## orthorhombic Cu3AsS4 (Pmn2_1), -0.5% biaxial strain parallel to (100)
DFT-PBEsol results
computed bandgap: 0.0 eV
experiment: unstrained Cu3AsS4 (Pmn21): band gap 1.24 eV

## tetragonal La3Ga (I4/mmm)
DFT-r2SCAN results
volume per atom: 30 Å3/atom

## cubic CuAt (F-43m)
SOGGA results
ΔHf: 0.0 eV per atom

## monoclinic ordered ZnSe0.8Te0.2 (C2/m)
rev-vdW-DF2 results
remark: doubtful: it includes the strain energy of another functional's geometry
ΔHf: -0.4 eV per atom

## rhombohedral ordered Ga0.75Al0.25P0.25As0.75 (R3m), -2.4% biaxial strain parallel to (11-20)
DFT-HSE06 results
lowest optical phonon frequency at Γ (imaginary shown as negative): 52.18 cm-1

## β-cristobalite SiO2 (I-42d)
revTPSS results
computed bandgap: 6.3 eV
experiment: SiO2 (phase not stated): band gap 9.0 eV (300 K)

## Mg3ZnO4 (Imm2), at 8 GPa
DFT-PBEsol results
volume per atom: 11 Å3/atom

## Ba3Y4O9 (R3)
DFT-r2SCAN results
volume per atom: 17 Å3/atom

## tetragonal CsAgBr2 (P4/nmm)
DD-r2SCANH results
computed bandgap: 4.6 eV

## monoclinic ordered Sc0.5Al0.5YN2 (P2/m)
DFT-HSE06 results
computed bandgap: 1.3 eV

## VWNbRu (F-43m), on the lattice of VWMoRu
DFT-PBEsol results
remark: doubtful
average vF: 2.903 10⁵ m/s

## calcium ferrite-type SrIn2O4
PET-MAD-S 1.6+D3(BJ) (machine-learned potential) results
volume per atom: 13 Å3/atom
experiment: volume 13.10 Å³/atom (diffraction)

## TiN (P63/mmc), started as P63/mmc
DFT (LDA) results
density of states within about 0.2 eV of the Fermi energy: 0.500 states/eV per atom
average vF: 4.746 10⁵ m/s

## orthorhombic Ga2TaAsO8 (Cmmm), -2.4% biaxial strain parallel to (010)
DFT-PBEsol results
lowest optical phonon frequency at Γ (imaginary shown as negative): -100.8 cm-1
mean electronic dielectric constant ε∞: 4.846
n∞ (orientational average): 2.201

## orthorhombic Ga2AlB2N5 (Imm2), at p = 6 GPa
optB88-vdW results
computed bandgap: 3.0 eV

## monoclinic Mg6Zr2NbPb3 (C2/m)
DFT-HSE06 results
volume per atom: 21 Å3/atom

## BaSr3Hf4O12 (P4/mmm)
DFT-r2SCAN results
volume per atom: 14 Å3/atom

## Y2GaAlC (P4/mmm)
WC results
density of states within about 0.2 eV of the Fermi energy: 0.258 states/eV per atom

## cubic CrTaF6 (Fm-3m)
mBEEF results
density of states within about 0.2 eV of the Fermi energy: 1.270 states/eV per atom
spin polarisation of the electronic states near the Fermi level: -24.31 %
highest spin magnetic moment among all atomic sites: 4.182 μ_B

## orthorhombic FeBi2 (Pnnm)
MACE-MPA-0 (machine-learned potential) results
remark: doubtful: it relaxed to a cell whose proportions differ from the given one's by over 8%
ΔHf: 0.3 eV per atom

## trigonal ordered Ta0.5Nb0.5VC (P3m1)
DFT (LDA) results
density of states within about 0.2 eV of the Fermi energy: 0.495 states/eV per atom

## PdNi2Ge4 (R-3m)
DFT-PBEsol results
remark: without LO-TO splitting
maximum zone-center phonon frequency (no LO-TO splitting): 268 cm-1

## monoclinic SrPb2O2F2 (C2/m)
DFT-HSE06 results
computed bandgap: 3.4 eV

## monoclinic ordered Zn0.2Hg0.8S0.2Se0.2Te0.6 (Cm)
r2SCAN+D3(BJ)-ATM results
ΔHf: -0.3 eV per atom

## tetragonal Sr2Ca2SbBiO (I4mm), under uniaxial strain of +1% in the [001] direction
BLYP results
volume per atom: 30 Å3/atom

## trigonal BaSbAsO6 (P312)
HSE06+BSE results
Eb (lowest direct exciton): 0.680 eV
index of refraction at 589 nm (excitons included): 1.923

## CoAsTe (Pmn21)
DFT-r2SCAN results
θD from the mean sound velocity: 404.0 K

## monoclinic TiAu4Ag (C2/m)
SevenNet-0 (machine-learned potential) results
remark: without LO-TO splitting
maximum zone-center phonon frequency (no LO-TO splitting): 149 cm-1

## Cd2Si2P3As (C2), on the lattice of Mg2Si2P3As
PBEsol0 results
computed Eg (direct): 2.293 eV

## orthorhombic Ta5Ru (Cmmm), under uniaxial strain of +1.5% in the [100] direction
DFT-PBEsol results
lowest optical phonon frequency at Γ (imaginary shown as negative): 104.7 cm-1

## rhombohedral ScNbC2 (R-3m)
DFT-PBEsol results
density of states within about 0.2 eV of the Fermi energy: 0.161 states/eV per atom
average vF: 5.358 10⁵ m/s
arithmetic mean of the Voigt and Reuss shear moduli: 172.8 GPa
E_VRH: 417.9 GPa
C11: 476.1 GPa
C12: 119.1 GPa

## trigonal Fe2Co3Sn (P-3m1), in the Fe2Co3Ge lattice
HSEsol results
net magnetization: 1.8 μB/atom